Computed values

compound, symmetry, system, method, remark, result, experimental value
GaAlPSb, No. 115, pressure: 3 GPa, LDA, -, theoretical smallest direct gap 0.382 eV, -
β-tellurium trioxide, -, "ε_[0001] = +1%, uniaxial", HSE06, -, theoretical smallest direct gap 2.809 eV, -
CsRb₂KH₄, No. 123, "-4.5% (001) biaxial strain, out-of-plane dimension fixed", HSE06, -, "theoretical smallest direct gap 3.102 eV; energy relative to the unstrained cell 12.43 meV/atom; mean in-plane stress, positive in tension -1.788 GPa", -
Zn6S5Te, Cm, -, optB88-vdW, -, theoretical smallest direct gap 0.767 eV, -
ZnGaAlS₂O₂, No. 5, "+2% (001) biaxial strain, out-of-plane dimension fixed", HSE06, -, "theoretical smallest direct gap 2.752 eV; energy relative to the unstrained cell 7.493 meV/atom; mean in-plane stress, positive in tension 3.415 GPa", -
zinc-blende boron phosphide, No. 216, (110) in-plane biaxial strain of -2%, TM, -, theoretical smallest direct gap 3.263 eV, "BP (F-43m): smallest direct gap 4.25 eV (film, photo- and electroreflectance)"
CdBe₂S₂Se, No. 44, "ε_[100] = +0.8%, uniaxial", v2-sregTM, -, theoretical smallest direct gap 2.014 eV, -
CsAgMgTe₂, No. 119, "ε_[100] = +1.5%, uniaxial", PBEsol, -, theoretical smallest direct gap 1.597 eV, -
Bi2TeO6, Ccce, -, GW (G₀W₀@HSE06), -, theoretical smallest direct gap 3.658 eV, -
CS₁₄, No. 166, -, BEEF-vdW, -, theoretical smallest direct gap 2.646 eV, -
La₂GeMoO₈, No. 82, (001) in-plane biaxial strain of +1.6%, TASK, -, theoretical smallest direct gap 3.159 eV, -
wurtzite AlSb, P63mc, -0.75% biaxial strain in the (0001) plane, PBEsol, -, theoretical smallest direct gap 1.069 eV, "unstrained AlSb (zincblende, F-43m): smallest direct gap 2.3 eV (295 K, critical point E0, electroreflectance)"
ScBiS₃, No. 161, "ε_[1-100] = +0.8%, uniaxial", GLLB-SC, -, theoretical smallest direct gap 3.099 eV, -
Ga₂B₂As₃Sb, No. 160, -, HSE06, -, theoretical smallest direct gap 0.722 eV; hole mass (harmonic mean over directions) 0.178 m_e, -
SrCd₂O₃, No. 71, -, HSE03, -, theoretical smallest direct gap 1.743 eV, -
akimotoite (MgSiO3), R-3, -, M06, -, theoretical smallest direct gap 9.301 eV, "MgSiO3 (enstatite, Pbca): band gap 8.8 eV (300 K, normal-incidence specular reflectance)"
GaS, R-3m, +2.25% shear strain between [1-100] and [0001], r2SCAN+D3(BJ), -, theoretical smallest direct gap 2.087 eV, "GaS (3-layer polytype, R-3m): band gap 2.55 eV (film, room-temperature photoluminescence)"
SnPbS₂, No. 6, -, r2SCAN0+SOC, "doubtful: the cells may differ in a second way, such as a distortion that only some of them made, so their differences needn't come from the stated change", theoretical smallest direct gap 1.800 eV, -
HfZr₂S₂Se₄, No. 156, (0001) in-plane biaxial strain of -1.5%, TASK, -, theoretical smallest direct gap 1.547 eV, -
Cs2ThBr5I, I4mm, -1.6% uniaxial strain along [100], PBE0, -, "theoretical smallest direct gap 5.587 eV; energy relative to the unstrained cell 0.373 meV/atom; uniaxial stress, positive in tension -0.176 GPa", -
BeAg₂I₃Br, No. 8, -, HSE06, -, theoretical smallest direct gap 3.647 eV, -
MgZn₃SeTe₃, No. 160, -, HSEsol, -, theoretical smallest direct gap 2.190 eV, -
Hf₃S₅Se, No. 8, -, rVV10, -, theoretical smallest direct gap 1.006 eV, "Hf3S5Se (alloy, P-3m1): band gap 1.73 eV (300 K, optical absorption edge)"
lead(IV) chloride (PbCl₄), No. 15, pressure: 1.5 GPa, evGW@r2SCAN, -, theoretical smallest direct gap 4.070 eV, -